| compound | space group | case | method | remark | result | experiment |
|---|---|---|---|---|---|---|
| BaLaNi2S6 | Fm-3m | on the lattice of CaLaNi2S6 | r²SCAN | - | DOS within ~0.2 eV of EF 0.589 states/eV per atom; largest local magnetic moment (spin contribution) 0.000 μB | - |
| C5Si7 | Cm | - | GFN1-xTB (tight binding) | - | B0 119 GPa | - |
| Au5As | No. 155 | - | WC | - | Fermi-level density of states 0.309 states/eV per atom | - |
| half-Heusler ZrNiSn | F-43m | - | MACE-MPA-0+D3(BJ) (machine-learned potential) | - | polycrystalline P-wave velocity 5.570 km s⁻¹; vt (polycrystal) 2.995 km s⁻¹; Debye characteristic temperature from elastic data 374.5 K | Debye temperature = 398 K (from elastic constants, speeds of sound) |
| GeSiO4 | P-6m2 | - | GGA-PBEsol | - | electron effective mass 0.52 mₑ | - |
| WMoS2Se2 | Pm | +3% uniaxial strain along [100] | SevenNet-l3i5+D3(BJ) (machine-learned potential) | - | strain-induced change in total energy 6.763 meV per atom; uniaxial tensile stress (negative in compression) 3.966 GPa | - |
| NbWMo2S8 | No. 156 | +2% biaxial strain in the (0001) plane, other dimensions held | PBE+D3(BJ) | - | ⟨dNN⟩ 2.432 Å; minimum distance from W to its nearest neighbors 2.428 Å; distance from tungsten to the furthest atom in its first coordination sphere 2.428 Å | - |
| MnPtGe | No. 131 | - | r²SCAN | - | formation enthalpy -0.45 eV atom⁻¹ | - |
| Ti2P2As3I3 | No. 8 | -3% uniaxial strain along [010] | GGA-PBE | - | DOS within ~0.2 eV of EF 0.381 states/eV per atom | - |
| Co2Ni3CuAl6 | Cm | -3% uniaxial strain along [001] | EAM (force field) | - | cell volume per atom 13.3 Å³ per atom | - |
| Co3Pt2 | No. 12 | - | MACE-MPA-0 (machine-learned potential) | - | cell volume per atom 13.1 Å³ per atom | - |
| Si2N2O | Cmc21 | - | GGA-PBE | - | cell volume per atom 12.2 Å³ per atom | volume = 11.70 Å³/atom (diffraction) |
| ScAl2N3 | No. 156 | +1% biaxial strain in the (0001) plane | GGA-PBE | - | strain-induced change in total energy 2.682 meV per atom; average in-plane stress (tensile positive) 3.522 GPa | - |
| Ti3Mo3Al2C4 | P3m1 | - | SevenNet-l3i5 (machine-learned potential) | - | c44 76.88 GPa; Poisson's ratio (Hill) 0.316; polycrystalline P-wave velocity 7.094 km s⁻¹; vt (polycrystal) 3.679 km s⁻¹; Debye characteristic temperature from elastic data 527.1 K | - |
| InB3N4 | No. 187 | - | rVV10 | - | DOS within ~0.2 eV of EF 0.086 states/eV per atom | - |
| shandite-type Ni3Tl2S2 | - | - | GGA-PBE | - | cell volume per atom 18.1 Å³ per atom | - |
| HfZrO4 | P-421m | - | GGA-PBE | - | density 7.167 g/cm3; ⟨dNN⟩ 2.098 Å; unit-cell edge length a 4.880 Å; c-axis lattice parameter 6.492 Å; average distance from the Zr site to its 6 nearest neighbors 2.117 Å | - |
| Ta2W3Mo | Cmm2 | - | RPBE | - | calculated VBM–CBM gap 0.00 eV | - |
| PbRu2SnO6 | R3 | - | LDA | doubtful | DOS within ~0.2 eV of EF 0.316 states/eV per atom | - |
| Ba4AlFeNb2O12 | No. 38 | +1.5% uniaxial strain along [010] | PBEsol+U | - | largest local magnetic moment (spin contribution) 4.220 μB | - |
| α-Ge3N4 | - | +1% biaxial strain in the (10-10) plane | PET-OMAD-S (machine-learned potential) | - | strain-induced change in total energy 2.425 meV per atom; average in-plane stress (tensile positive) 3.161 GPa | - |
| Pt | - | - | PET-OMat-S (machine-learned potential) | - | cell volume per atom 15.6 Å³ per atom | volume = 15.08 Å³/atom (diffraction) |
| Zr3Si3N8 | No. 166 | - | LDA | - | calculated VBM–CBM gap 0.94 eV | - |
| Zn2NiO3 | No. 164 | -1% biaxial strain in the (0001) plane | LDA | - | net magnetic moment μ 0.00 Bohr magnetons per atom | - |
| CSiO4 | No. 216 | - | GGA-PBEsol | - | formation enthalpy -1.77 eV atom⁻¹ | - |
| CdSnO3 | No. 155 | - | r²SCAN | - | B0 161 GPa | CdSnO3 (phase not stated): bulk modulus = 185 GPa |
| Hg6SSe4Te | No. 156 | - | GGA-PBE | - | formation enthalpy -0.18 eV atom⁻¹ | - |
| Ag5NiSn2 | No. 25 | at 9 GPa | LDA | - | cell volume per atom 15.6 Å³ per atom | - |
| TiVSn2S8 | C2/m | - | MACE-MPA-0 (machine-learned potential) | without LO-TO splitting | highest-frequency Γ mode without LO–TO splitting 311 1/cm | - |
| AuSbS2 | No. 15 | on the lattice of AgSbS2 | GGA-PBE | - | ⟨dNN⟩ 2.410 Å; avg. 1NN shell distance (Au site) 2.603 Å | - |
| L12 TiPt3 | - | - | LDA | - | B0 284 GPa | - |
| defect chalcopyrite ZnIn2Te4 | - | at 6 GPa | GGA-PBEsol | - | dilatation ΔV/V -12.82 % | - |